Calculated properties

We ran PBEsol on AuGaS2 (I-42d) (remark: doubtful: two programs disagree under PBEsol) and found that its RI at 589 nm is 3.308, its k (589 nm) is 1.235 and its k (193 nm) is 1.703.

We ran LDA on monoclinic Ba2InGaO5 (Cm, No. 8) (biaxial ε_∥ = -0.5%, (001) plane) and found that its directional harmonic mean hole mass ⟨1/m_h*⟩⁻¹ is 3.184 m_0.

When Ga5Al2P3Sb4 (R3m) (+2% biaxial strain in the (0001) plane) is calculated with PBEsol, the calculated electronic band gap is 0.0 eV.

We ran PBEsol on orthorhombic Fe5PtPdNi3 (Amm2, No. 38) and found that its DOS near E_F (about ±0.2 eV) is 0.610 states/eV per atom, its spin polarization near E_F is -41.27 % and its largest local spin magnetic moment μ_spin is 2.801 μB.

When tetragonal CSe2 (carbon diselenide) (P4_2/mnm, No. 136) (P = 3 GPa) is calculated with rev-vdW-DF2, the m_e* is 0.58 m_0.

When LaMnO3 (R-3) is calculated with MACE-MPA-0 (machine-learned potential) (remark: not the ground state), the volume per atom is 13 Å^3/atom. As measured, LaMnO3 (Pnma) has a volume of 12.24 Å³/atom (298 K, diffraction).

When tetragonal Hg2Zn2S3Te (P4mm, No. 99) is calculated with r²SCAN, the calculated electronic band gap is 0.0 eV.

When monoclinic La2Sc3GaN6 (Pm, No. 6) is calculated with HSE06, the theoretical density is 5.900 g cm⁻³, the average nearest-neighbour interatomic distance is 2.260 angstrom, the unit-cell edge length a is 5.901 angstrom, the lattice parameter b is 3.293 angstrom, the length of lattice vector c is 8.208 angstrom and the conventional unit cell angle β is 91.81 °.

When monoclinic BaSr2O3 (C2/m, No. 12) is calculated with MACE-MPA-0 (machine-learned potential), the S-wave velocity of the polycrystalline material is 3.006 km/s and the Debye temperature from elastic constants is 372.6 K.

When tetragonal Hf3Cu (P4/mmm, No. 123) is calculated with MS-B86bl, the volume per atom is 19 Å^3/atom.

When triclinic C14H4F6N4 (P-1, No. 2) is calculated with r2SCAN+D3(BJ)-ATM+SOC, the calculated direct band gap is 2.340 eV.

When trigonal Cd3Hg2ZnTe6 (P3m1, No. 156) (biaxial ε_∥ = +2.4%, (0001) plane) is calculated with HSE06, the unit-cell edge length a is 4.695 angstrom, the length of lattice vector c is 22.26 angstrom, the theoretical density is 6.133 g cm⁻³, the average nearest-neighbour interatomic distance is 2.819 angstrom, the minimum distance from Te to its nearest neighbors is 2.676 angstrom and the d_max from Te to its first coordination shell is 2.863 angstrom.

When triclinic C9H8BrNO (P-1, No. 2) (P = 6 GPa) is calculated with r2SCAN0, the calculated electronic band gap is 4.7 eV.

We ran r²SCAN on rhombohedral CsCuF6 (R-3, No. 148) and found that its E_form is -1.6 eV per atom.

We ran rev-vdW-DF2 on Hf2NbTe6 (C2/m) and found that its DOS near E_F (about ±0.2 eV) is 0.532 states/eV per atom.

We ran SevenNet-0 (machine-learned potential) on MgBi2O6 (P-421m) and found that its K_0 is 110 GPa.

We ran HSE06 on tetragonal TiGeO4 (I-4, No. 82) and found that its volume per atom is 21 Å^3/atom.

When Rb2AlGaS4 (C2) is calculated with PBEsol (remark: doubtful: the cell may not be fully relaxed), the m_e* is 0.39 m_0.

When monoclinic HfTi2PdNi3P4 (Pm, No. 6) (P = 2 GPa) is calculated with rev-vdW-DF2, the DOS near E_F (about ±0.4 eV) is 0.375 states/eV per atom.

When double perovskite Ba2LuRuO6 (initially in the Fm-3m phase) is calculated with MACE-MPA-0 (machine-learned potential), the E_form is -2.6 eV per atom.

We ran PET-OMat-S (machine-learned potential) on orthorhombic WIrCo2 (Cmcm, No. 63) and found that its K_0 is 274 GPa.

We ran HSE06+D3 on hexagonal WMo2Se6 (P-6m2, No. 187) (biaxial ε_∥ = +1.5%, (0001) plane) and found that its m_e* is 0.61 m_0.

When trigonal SrCa3Cu4 (P3m1, No. 156) (+2% [1-100] uniaxial strain) is calculated with r²SCAN, the calculated electronic band gap is 0.0 eV.

When Ca3Cu2Cd2P4 (P-3m1) is calculated with PBEsol, the E_form is -0.7 eV per atom.

We ran r²SCAN on CoRhNi10 (I4/mmm) (+1.5% shear strain between [001] and [110]) and found that its DOS near E_F (about ±0.4 eV) is 1.067 states/eV per atom, its spin polarization near E_F is -74.05 %, its largest local spin magnetic moment μ_spin is 2.117 μB, its ΔE vs. the undeformed cell is 1.133 meV atom⁻¹ and its shearing stress is 2.202 GPa.

We ran rSCAN on Heusler TiCo2Sn (biaxial ε_∥ = +3%, (110) plane) and found that its DOS near E_F (about ±0.2 eV) is 0.224 states/eV per atom, its mean Fermi speed is 4.303 10⁵ m/s, its spin polarization near E_F is 97.97 % and its largest local spin magnetic moment μ_spin is 1.223 μB. Measurements on unstrained TiCo2Sn (Fm-3m) find an ordered moment of 1.03 μB (for Co, Moment per Co).

When tetragonal NaBaAgSnS4 (I-4, No. 82) is calculated with PET-OMat-S (machine-learned potential) (remark: without LO-TO splitting), the top zone-centre optical mode is 330 cm^-1.

When orthorhombic TaWIrNi5 (Amm2, No. 38) is calculated with PET-OMat-S (machine-learned potential), the lowest zone-center optical phonon frequency (negative if imaginary) is 93.26 cm^-1.

When tetragonal SbB4N5 (I-4, No. 82) is calculated with HSE06, the calculated direct band gap is 1.223 eV and the directional harmonic mean hole mass ⟨1/m_h*⟩⁻¹ is 1.149 m_0.

When Na2Li2MgZnTe4 (Cm) (+3.6% uniaxial strain along [010]) is calculated with r2SCAN+rVV10, the volume per atom is 27 Å^3/atom.

When tetragonal Nb3Fe2Au (P4/mmm, No. 123) is calculated with HSE06 (remark: doubtful), the E_form is 0.1 eV per atom.

We ran r²SCAN on trigonal Nb2Co8NiTi (P3m1, No. 156) (remark: doubtful) and found that its total magnetic moment per atom is 0.9 μ_B/atom.